DFT results

With HSE06, we obtain for Pb2Zr3O8 (C2/m) (+1.5% biaxial strain in the (010) plane) a computed VBM–CBM gap of 4.58 eV.
Calculations on WOF4 (tungsten oxytetrafluoride) (C2/c) (in the ReOF4 lattice) with HISS yield a computed VBM–CBM gap of 7.06 eV.
Calculations on Zn4N (Pm-3m) with HSE06 yield a computed VBM–CBM gap of 0.00 eV.
Calculations on SbSe2 (C2/m) ((001)-plane biaxial strain: +3%) with TASK yield a computed VBM–CBM gap of 1.61 eV.
Calculations on Mg4CdTe5 (P3m1) with GW (G0W0 from r2SCAN) yield a computed VBM–CBM gap of 2.84 eV.
Calculations on La2Pd4Pt2Ga (C2/m) with HSE06 yield a computed VBM–CBM gap of 0.00 eV.
Calculations on FeCl2 (P21) with HSE06 (remark: not the ground state) yield a computed VBM–CBM gap of 3.67 eV.
Calculations on Co3Pt2 (P-3m1) (+0.75% biaxial strain in the (0001) plane) with PBEsol+SOC yield a computed VBM–CBM gap of 0.00 eV.
Calculations on AgAl5 (P-3m1) with HSE06 yield a computed VBM–CBM gap of 0.00 eV.
With GW (G0W0 from r2SCAN), we obtain for Ag4Ge2S4TeSe (Cm) (-2% biaxial strain in the (001) plane) a computed VBM–CBM gap of 1.28 eV.
With LDA, we obtain for C20H16Br4FeS8Se8 (P-1) ((010)-plane biaxial strain: -1.6%) a computed VBM–CBM gap of 0.00 eV.
With HSE06+D3, we obtain for C2H6Cl2STe (P21) a computed VBM–CBM gap of 3.33 eV.
Calculations on Lu2C2N4O (C2/c) ((001)-plane biaxial strain: -1.5%) with HSE06 yield a computed VBM–CBM gap of 4.92 eV.
With r2SCAN, we obtain for LaCoInGaBi (P1) a computed VBM–CBM gap of 0.00 eV.
Calculations on TiAgGe2 (P4/nmm) with WC yield a computed VBM–CBM gap of 0.00 eV.
With GW (G0W0 from r2SCAN), we obtain for N (nitrogen) (R-3c) (shear strain of +3.6% between the [1-100] and [11-20] directions) a computed VBM–CBM gap of 13.53 eV. Measurements on N2 (Pa-3) find an optical gap of 8.5 eV (film, 6 K, VUV absorption).